Within DFT (r2SCAN), CsK2LiH4 (Cmcm) is found to have a volume of 21.6 Å³/atom. Within r²SCAN+rVV10, Ba$_{2}$TiS$_{4}$ (barium titanium sulfide) (P2$_{1}$/m) is found to have a volume of 27.8 Å³/atom. Experimentally, Ba2TiS4 (Pnma) has a volume of 27.27 Å³/atom (diffraction).